Experiment gives Rb2AgTaS4 (Fddd) a volume of 29.64 Å³/atom (diffraction). According to r2SCAN+rVV10, Rb2AgTaS4 (Fddd) has a volume of 29.0 Å³ per atom.
At the DFT (r2SCAN) level, cubic ZnLiSb shows a volume of 21.3 Å³ per atom.